Simulation summary

AlMoN2Ti2 (Imm2, No. 44) by r²SCAN+SOC → formation energy -0.91 eV/atom
wurtzite SZn (P6_3mc, No. 186), [0001], [1-100] shear strain component = +0.75% by r2SCAN meta-GGA (remark: without LO-TO splitting) → highest zone-center phonon frequency 339 cm-1; vs experimental value: unstrained SZn (F-43m): highest zone-centre phonon 278 cm⁻¹ (at 16 K, by Raman scattering)
AsGa5NP3 (R3m, No. 160) by r2SCAN meta-GGA → lattice constant a 3.769 Å, lattice constant c 46.11 Å, density 4.658 g/cm³, mean distance to the nearest neighbour 2.246 Å
HfTi2InB (P4/mmm) by DFT (PBEsol) (remark: without LO-TO splitting) → highest zone-center phonon frequency 682 cm-1
O8PbSiSn2 (Cmmm, No. 65) by r2SCAN meta-GGA → calculated band gap 0.82 eV
Pt2S2Se3Te3Zr2 (Cm, No. 8) by HSE06+D3(BJ) (remark: doubtful: it includes the strain energy of another functional's geometry) → formation energy -0.85 eV/atom
AlRu6Ta2Zn3 (I4mm, No. 107) by DFT (PBEsol) → longitudinal speed of sound in a polycrystal 5.593 km/s, transverse speed of sound in a polycrystal 2.952 km/s, elastic Debye temperature 407.8 K
NbScSn (P4/nmm, No. 129), lattice parameters set to ScNbGe values by HSE06 hybrid DFT → density of states within about 0.2 eV of the Fermi level 0.702 states/eV per atom
BaO3Sb (R-3, No. 148) by LAK → mean electron effective mass 0.31 m_e
CaIrCoSi2 (I-4m2) by HSE06 hybrid DFT → density of states within about 0.2 eV of the Fermi level 0.224 states/eV per atom, shear modulus (Hill average) 96.37 GPa, Young's modulus (Hill average) 233.8 GPa, elastic constant C11 284.4 GPa, elastic constant C12 84.35 GPa, elastic constant C13 72.47 GPa
GeTiV (P4/nmm, No. 129) by TM → volume 14.8 Å³/atom
GeN2OSi (P1, No. 1) by MACE-MPA-0 (machine-learned potential) → volume 12.7 Å³/atom
HfPd2TiW2 (Imm2, No. 44), +1.5% [010] uniaxial strain by SCAN → calculated band gap 0.00 eV
Pb3S4Se2Sn3 (P3m1, No. 156) by DFT-LDA → lowest optical phonon at the zone centre (negative if imaginary) 30.72 cm⁻¹
orthorhombic tridymite (O2Si) (C222_1, No. 20), at a pressure of 4.5 GPa by RS-DDH → calculated band gap 10.23 eV; vs experimental value: O2Si (phase not stated) at ambient pressure: band gap 9.0 eV (indirect)
ZrGe2 (Cmcm) by MACE-MPA-0 (machine-learned potential) → volume 18.2 Å³/atom; vs experimental value: volume 17.78 Å³/atom (diffraction)